[SevenNet-l3i5 (machine-learned potential)] La₃PS₂ (Immm): formation energy = -2.03 eV per atom
[rev-vdW-DF2] Ta₂ZnAl (Amm2), +3% isotropic strain within the (001) plane: density of states within about 0.2 eV of the Fermi level = 0.492 states/eV per atom, mean Fermi velocity = 3.751 10⁵ m/s
[r2SCAN+rVV10+SOC] TiSnPtSe6 (P312) (remark: doubtful: the gap is so narrow that the bands may be inverted): mean electron effective mass = 0.95 electron masses
[SCAN] TaZr₃C₂N₂ (P6̄m2): density of states within about 0.2 eV of the Fermi level = 0.349 states/eV per atom
[DFT-LDA] Ge₂N₂O (Cmc2₁), uniaxial [010] strain of +2%, laterally clamped: energy relative to the unstrained cell = 2.399 meV/atom, uniaxial stress, positive in tension = 3.249 GPa
[r²SCAN] ordered CdS₀.₇₅Se₀.₂₅ (Cm): density = 4.944 g/cm³, mean distance to the nearest neighbour = 2.559 Å, lattice constant a = 15.51 Å, lattice constant b = 4.208 Å, lattice constant c = 7.284 Å, β of the conventional cell = 118.0 °
[r²SCAN] Hf₆NiGe₂ (P6̄2m), -0.5% strain applied along the [0001] axis: mean transverse strain = 0.170 %
[HSE] Sr₃Ga₂S₆ (I4/mmm): formation energy = -1.49 eV per atom
[optB88-vdW] NbCo₃Si₄ (R3): density of states within about 0.2 eV of the Fermi level = 0.840 states/eV per atom
[SOGGA] Al₂TeSe₄ (I4/m), -1% strain applied along the [110] axis: volume = 24.1 Å³ per atom
[r²SCAN] ordered Sr₀.₅Ca₀.₅O₂ (C2), -1.5% isotropic strain within the (001) plane (remark: without LO-TO splitting): highest zone-center phonon frequency = 900 cm⁻¹
[rev-vdW-DF2] BaAuGe3 (I4mm): theoretical band gap = 0.00 eV
[r2SCAN0] Pb₅CdS₆ (C2/m): theoretical smallest direct gap = 2.274 eV
[SevenNet-0 (machine-learned potential)] Ba₂MgAl₇ (P4̄m2): elastic constant C44 = 15.35 GPa, Poisson's ratio (Hill average) = 0.356, longitudinal speed of sound in a polycrystal = 4.147 km/s, transverse speed of sound in a polycrystal = 1.963 km/s, elastic Debye temperature = 226.0 K
[r²SCAN] Rh₂Sb (P6₃/mmc): density of states within about 0.2 eV of the Fermi level = 0.808 states/eV per atom, Drude plasma energy (mean over directions) = 5.141 eV, Drude plasma energy (in the basal plane) = 5.548 eV, Drude plasma energy (along c) = 4.209 eV, resistivity times mean free path, ρλ (mean over directions) = 11.67 10⁻¹⁶ Ω m², resistivity times mean free path, ρλ (in the basal plane) = 10.58 10⁻¹⁶ Ω m²
[HISS] Zr₂AgAl₃ (R3̄m): lowest optical phonon at the zone centre (negative if imaginary) = 120.5 cm⁻¹
[AM05+SOC] HfTiCu (I4mm): density of states within about 0.2 eV of the Fermi level = 0.615 states/eV per atom, mean Fermi velocity = 3.181 10⁵ m/s
[GGA-PBEsol] thortveitite-type YPS: lowest optical phonon at the zone centre (negative if imaginary) = 110.3 cm⁻¹, mean lattice thermal conductivity at 300 K = 8.172 W/(m K), mean lattice thermal conductivity at 300 K with a single isotope of each element = 8.182 W/(m K) [experiment: thermal conductivity = 6.3 W/(m K) (polycrystal, 295 K, steady-state thermoreflectance)]
[r²SCAN] Mo₈CrW (P1̄): lattice constant a = 5.179 Å, lattice constant b = 5.183 Å, lattice constant c = 6.260 Å, density = 10.90 g/cm³, mean distance to the nearest neighbour = 2.686 Å
[r²SCAN] NbAu5 (Cmmm): lowest optical phonon at the zone centre (negative if imaginary) = 52.71 cm⁻¹
[r2SCAN+D3(BJ)] AsSeCl (P3m1): mean electron effective mass = 0.30 electron masses
[GGA-PBEsol] CoNiGeSi (Pmc2₁): formation energy = -0.46 eV per atom
[PET-OMat-S (machine-learned potential)] KTaO3 (Pm-3m), +3.6% shear strain between [001] and [110]: lowest optical phonon at the zone centre (negative if imaginary) = -56.04 cm⁻¹
[PET-OMat-S+D3(BJ) (machine-learned potential)] MgVAsO₂F₈ (Cm) (remark: without LO-TO splitting): highest zone-center phonon frequency = 1084 cm⁻¹